DFT results

According to HSE06, Sn_Si in HfSi2O6 in C2/c, #15 (12.5% Sn doping) has a calculated widest band gap in the vicinity of the Fermi level of 6.260 eV and a calculated E_LUMO − E_HOMO of 6.260 eV.
According to r2SCAN+D4, MgCdZn2O4 in Cmmm, #65 has a calculated widest band gap in the vicinity of the Fermi level of 1.575 eV and a calculated E_LUMO − E_HOMO of 1.575 eV.
According to HSE06, Nb_Ti (site 1 of 2) in Ti3GeO8 in P-4m2, #115 (1 in every 12 substituted) (remark: doubtful: the k-mesh, or the interpolation on it, may be too coarse) has a calculated widest band gap in the vicinity of the Fermi level of 3.434 eV, a total spin magnetic moment of the cell of 0.000 μB and a maximum site-projected spin moment of 0.000 μB.
At the PBEsol level, W substituting for Ti in Mg2TiO4 in P4122 (1 in 4) shows a calculated widest band gap in the vicinity of the Fermi level of 2.821 eV and a calculated E_LUMO − E_HOMO of 0.102 eV.
According to AM05, Ta substituting for Nb in ilmenite-type LiNbO3 in R-3 (1 in 8) has a calculated widest band gap in the vicinity of the Fermi level of 3.979 eV and a calculated E_LUMO − E_HOMO of 3.979 eV. Experiment gives undoped LiNbO3 (R3c) a band gap of 4.0 eV (approximate value).
At the r2SCAN level, Al_Pb in PbCdSe2 in P63mc, #186 (1 in every 8 substituted) shows a calculated widest band gap in the vicinity of the Fermi level of 1.317 eV and a calculated E_LUMO − E_HOMO of 0.000 eV.
According to GW (G0W0@r2SCAN), a neutral O vacancy (site 1 of 3) in KGaCr2O8 in C2/m (36-atom cell) (remark: doubtful) has a calculated widest band gap in the vicinity of the Fermi level of 2.293 eV.
According to HISS+SOC, S substituting for O (site 1 of 8) in HfTiGe2O8 in Pm (6.25% S) has a calculated widest band gap in the vicinity of the Fermi level of 3.188 eV and a calculated E_LUMO − E_HOMO of 3.188 eV.
At the TPSSh level, Hg_Cd (site 3 of 3) in Cd3Zn2S3Te2 in Cm, #8 (1 in every 9 substituted) shows a calculated widest band gap in the vicinity of the Fermi level of 0.601 eV and a calculated E_LUMO − E_HOMO of 0.601 eV.
At the RS-DDH level, Mg_Cd in chalcopyrite CdSiP2 (1 in every 8 substituted) shows a calculated widest band gap in the vicinity of the Fermi level of 1.925 eV and a calculated E_LUMO − E_HOMO of 1.925 eV. Measurements on undoped CdSiP2 (chalcopyrite, I-42d) find a band gap of 2.2 eV (298 K).
According to HSE06, K_Sr in α-SrTa2O6 (1 in every 4 substituted) has a calculated widest band gap in the vicinity of the Fermi level of 2.765 eV, a calculated E_LUMO − E_HOMO of 1.784 eV, a total spin magnetic moment of the cell of 1 μB and a maximum site-projected spin moment of 0.765 μB. In experiments on undoped SrTa2O6 (Pnma), the band gap is 4.4 eV (powder, diffuse-reflection absorption spectroscopy).
At the vdW-DF2 level, Al_Fe in FePO4 in C2221, #20 (1 in every 4 substituted) (remark: not the ground state) shows a calculated widest band gap in the vicinity of the Fermi level of 1.143 eV and a calculated E_LUMO − E_HOMO of 1.143 eV.
At the r2SCAN level, α-AlF3 in R-3c shows a calculated widest band gap in the vicinity of the Fermi level of 9.105 eV and a calculated E_LUMO − E_HOMO of 9.105 eV. Experiment gives AlF3 (R-3c) a band gap of 11.0 eV (approximate value).
At the HSE06 level, In_Ga in Ga2Si2O7 in C2/m, #12 (1 in every 8 substituted) shows a calculated widest band gap in the vicinity of the Fermi level of 5.494 eV and a calculated E_LUMO − E_HOMO of 5.494 eV.
According to HSE06, Va_Cd× (site 4 of 4) in Cd4Zn2S5Se in P3m1, #156 (36-atom simulation cell) (remark: doubtful: the moment doesn't fit the electron count, so bands are partly filled on this k-mesh) has a calculated widest band gap in the vicinity of the Fermi level of 1.705 eV, a calculated E_LUMO − E_HOMO of 0.000 eV, a total spin magnetic moment of the cell of 1 μB and a maximum site-projected spin moment of 0.194 μB.
According to r2SCAN, Y_Ca in ordered Sr0.8Ca0.2O in I4/m, #87 (1 in every 4 substituted) has a calculated widest band gap in the vicinity of the Fermi level of 3.828 eV and a calculated E_LUMO − E_HOMO of 0.000 eV.
According to r2SCAN, Va_Zn× (site 4 of 4) in MgCdZn4Te6 in P1, #1 (36-atom simulation cell) has a calculated widest band gap in the vicinity of the Fermi level of 1.769 eV and a calculated E_LUMO − E_HOMO of 0.000 eV.
At the r2SCAN+D4 level, Se_As (next to 4 In) in In7GaP4As4 in Pmm2, #25 (1 in every 8 substituted) shows a calculated widest band gap in the vicinity of the Fermi level of 0.584 eV and a calculated E_LUMO − E_HOMO of 0.000 eV.
According to r2SCAN+D3(BJ)-ATM, a neutral Cs vacancy (next to 1 H) in Cs4TeHI in I4mm (35-atom cell) has a calculated widest band gap in the vicinity of the Fermi level of 2.707 eV and a calculated E_LUMO − E_HOMO of 0.000 eV.
At the r2SCANh level, Na_Ba in BaCoSO in P21/m, #11 (1 in every 8 substituted) shows a calculated widest band gap in the vicinity of the Fermi level of 1.327 eV, a calculated E_LUMO − E_HOMO of 1.327 eV, a total spin magnetic moment of the cell of 1 μB and a maximum site-projected spin moment of 2.724 μB. Experiment gives undoped BaCoSO (Cmcm) a band gap of 1.3 eV (single crystal, 295 K, optical conductivity from reflectance).
At the r2SCAN+D3(BJ)-ATM level, Va_Mg× in RbMgSb in P4/nmm, #129 (48-atom simulation cell) (remark: doubtful: the moment doesn't fit the electron count, so bands are partly filled on this k-mesh) shows a calculated widest band gap in the vicinity of the Fermi level of 1.408 eV and a calculated E_LUMO − E_HOMO of 0.000 eV.
According to HSE06, Hg_Ag in B1 AgCl (1 in every 16 substituted) has a calculated widest band gap in the vicinity of the Fermi level of 1.132 eV and a calculated E_LUMO − E_HOMO of 0.000 eV. In the lab, undoped AgCl (Fm-3m) shows a band gap of 3.28 eV.
According to r2SCAN, Br_i× in Rb4AuBr3 in Cmmm, #65 (32-atom simulation cell) has a calculated widest band gap in the vicinity of the Fermi level of 1.930 eV and a calculated E_LUMO − E_HOMO of 0.886 eV.
At the vdW-DF-C09 level, W_Cu in 3R-CuAlO2 (1 in every 16 substituted) (remark: doubtful: the moment doesn't fit the electron count, so bands are partly filled on this k-mesh) shows a calculated widest band gap in the vicinity of the Fermi level of 0.630 eV and a calculated E_LUMO − E_HOMO of 0.000 eV.
At the LMBJ level, chalcopyrite AgAlSe2 shows a calculated widest band gap in the vicinity of the Fermi level of 2.345 eV and a calculated E_LUMO − E_HOMO of 2.345 eV. In the lab, it shows a band gap of 2.55 eV.
According to WC, Ge_In in ScInMn2O6 in R3, #146 (1 in every 4 substituted) has a calculated widest band gap in the vicinity of the Fermi level of 0.324 eV and a calculated E_LUMO − E_HOMO of 0.000 eV.
At the HSE06 level, ZnSiN2 in I-42d shows a calculated widest band gap in the vicinity of the Fermi level of 4.590 eV and a calculated E_LUMO − E_HOMO of 4.590 eV.
At the r2SCAN level, Ag_Sn in Pb5SnS5Se in P3m1, #156 (1 in every 4 substituted) shows a calculated widest band gap in the vicinity of the Fermi level of 0.341 eV and a calculated E_LUMO − E_HOMO of 0.000 eV.
At the HSE06 level, Sc_Ba in Ba2LaRuO6 in P-1, #2 (1 in every 6 substituted) (remark: not the ground state; doubtful) shows a calculated widest band gap in the vicinity of the Fermi level of 0.795 eV.
According to PBEsol, a neutral Al interstitial in In4GaAl3N8 in Pm (32-atom cell) has a calculated widest band gap in the vicinity of the Fermi level of 0.937 eV and a calculated E_LUMO − E_HOMO of 0.000 eV.
According to LDA, SnS2 in Fd-3m, #227 has a calculated widest band gap in the vicinity of the Fermi level of 0.920 eV and a calculated E_LUMO − E_HOMO of 0.920 eV. As measured, SnS2 (hexagonal, P-3m1) has a band gap of 2.3 eV.
At the HSE06 level, Bi_Sn in MgCu2SnTe4 in I-42m, #121 (1 in every 4 substituted) shows a calculated widest band gap in the vicinity of the Fermi level of 0.401 eV and a calculated E_LUMO − E_HOMO of 0.000 eV.